monoclinic TaMoO₄ (space group P2₁/c) was studied in r²SCAN (remark: doubtful: it includes the strain energy of another functional's geometry), where its formation energy per atom equals -2.43 eV per atom. trigonal Ti₄S₃Se₄Te (space group P3m1) was studied in rev-vdW-DF2, where its formation energy per atom equals -1.09 eV per atom. orthorhombic AuCu₂Sn (space group Pmmn) was studied in r²SCAN, where its D(E) averaged from about 0.2 eV below to about 0.2 eV above EF equals 0.250 states/eV per atom. rhombohedral GaAl₃O₆ (space group R3) (+3% uniaxial strain along [0001]) was studied in GW (G0W0@PBE), where its computed direct gap Eg,dir equals 7.112 eV. As measured, GaAl3O6 (alloy, R-3c) has a band gap of 7.88 eV (film, XPS energy-loss onset). monoclinic KBiZrTiO₆ (space group Cm) was studied in GGA-PBEsol (remark: doubtful), where its conduction-band effective mass equals 1.83 m_0. B2 rubidium chloride (+1% biaxial strain in the (111) plane) was studied in SevenNet-0+D3(BJ) (machine-learned potential), where its volume equals 30.7 A^3/atom. Measurements on unstrained RbCl (Fm-3m) find a volume of 35.60 Å³/atom (diffraction). tetragonal PbHf₂W₂S₆ (space group P4/mmm) was studied in PET-OMAD-S (machine-learned potential), where its bulk modulus equals 103 GPa. tetragonal Ba₂ZrTiO₆ (space group P4/mmm) (+2% uniaxial strain along [110]) was studied in B3LYP, where its computed VBM–CBM gap equals 3.56 eV. As measured, unstrained Ba2ZrTiO6 (alloy, Pm-3m) has a band gap of 3.3 eV (diffuse reflectance). C15 Mg₂La was studied in MS2, where its formation energy per atom equals -0.13 eV per atom. cubic TiFe₂C (space group Fm3̄m) was studied in MACE-MPA-0 (machine-learned potential) (remark: without LO-TO splitting), where its ω_max(Γ) equals 296 1/cm. trigonal Sc₂Ge₂Te₅ (space group P3̄m1) (+3% uniaxial strain along [1-100], other dimensions held) was studied in DFT-LDA (remark: doubtful: it includes the strain energy of another functional's geometry), where its E(ε) − E(0) equals 18.55 meV atom⁻¹. Janus SnSSe was studied in vdW-DF2 (remark: doubtful: the gap is so narrow that the bands may be crossed or inverted), where its computed direct gap Eg,dir equals 0.226 eV. Within GGA-PBEsol, MnSe (space group R-3m) (+2% biaxial strain in the (11-20) plane, other dimensions held) is found to have a hole effective mass (harmonic mean over directions) of 0.200 m_0, a highest Γ-point phonon frequency of the simulation cell of 165.4 1/cm, a highest spin moment of any atom of 4.120 μB, an E(ε) − E(0) of 7.759 meV atom⁻¹ and a mean biaxial stress (tension positive) of 3.208 GPa. rhombohedral Sn₄S₇Se (space group R3m) was studied in DFT-LDA (remark: without LO-TO splitting), where its ω_max(Γ) equals 315 1/cm. tetragonal Ta₂PbSiGe₄ (space group P4̄2m) was studied in PET-MAD-S 1.6 (machine-learned potential), where its volume equals 26.0 A^3/atom. Within AM05, orthorhombic Ni₃Ir (space group Pmm2) (on the lattice of Ru3Ir) is found to have a net spin moment of 0.65 μ_B/atom. A 2D sheet of copper tungsten sulfide (+1% biaxial strain in its plane) was studied in PET-OMat-S (machine-learned potential), where its lowest ω_opt(Γ) (< 0 if imaginary) equals 90.68 1/cm. Within BLYP, orthorhombic FeCo₃ (space group Cmmm) (+2.25% uniaxial strain along [001]) is found to have a net spin moment of 1.87 μ_B/atom. rhombohedral LaYGa₂O₆ (space group R32) was studied in DFT-LDA (remark: doubtful: it includes the strain energy of another functional's geometry), where its formation energy per atom equals -3.01 eV per atom. Ta2O5 (space group Pmmn) (-3% uniaxial strain along [001]) was studied in GGA-PBEsol, where its distance from tantalum to the furthest atom in its first coordination sphere equals 2.226 Å and its average Poisson strain equals 0.259 %. WC-type molybdenum mononitride (+2.4% biaxial strain in the (0001) plane, other dimensions held) was studied in DFT-LDA, where its lowest ω_opt(Γ) (< 0 if imaginary) equals 468.7 1/cm. Within optB88-vdW, In2SSeTe (space group R3m) (on the lattice of Sb2SSeTe) is found to have a computed VBM–CBM gap of 0.00 eV. Within HSE06@PBE, Pb6SiO8 (space group P63mc) is found to have a computed direct gap Eg,dir of 3.259 eV. orthorhombic SnPb₃Se₄ (space group Cmmm) (-1.5% biaxial strain in the (001) plane) was studied in GGA-PBE, where its volume equals 28.8 A^3/atom. Within MACE-MPA-0 (machine-learned potential), Zn3PBi (space group Pmm2) is found to have a lowest ω_opt(Γ) (< 0 if imaginary) of 20.00 1/cm. orthorhombic Nb₂WMoS₈ (space group Pmm2) (+3% biaxial strain in the (010) plane, other dimensions held) was studied in r²SCAN+rVV10, where its computed VBM–CBM gap equals 0.00 eV. tetragonal TlAlBi₂ (space group P4/mmm) was studied in PET-MAD-S 1.6 (machine-learned potential), where its lowest ω_opt(Γ) (< 0 if imaginary) equals 23.65 1/cm. Within GGA-PBEsol, a sheet of In2SeS (+4% uniaxial strain in its plane, at right angles to a shortest lattice vector, other dimensions held) is found to have a conduction-band effective mass of 0.19 m_0. monoclinic W₃NbSe₂Te₆ (space group Pm) was studied in DFT-LDA, where its D(E) averaged from about 0.4 eV below to about 0.4 eV above EF equals 0.333 states/eV per atom. Within GGA-PBE, monoclinic Ti₃VSi₄ (space group Pm) is found to have a D(E) averaged from about 0.2 eV below to about 0.2 eV above EF of 0.554 states/eV per atom. monoclinic InGa₃Al₂N₆ (space group Cm) was studied in MACE-MPA-0 (machine-learned potential), where its lowest ω_opt(Γ) (< 0 if imaginary) equals 106.0 1/cm. orthorhombic Cs₂Cu₂Br₅I (space group Fmm2) (on the lattice of Cs2Au2Br5I) was studied in PBE0, where its computed VBM–CBM gap equals 1.69 eV.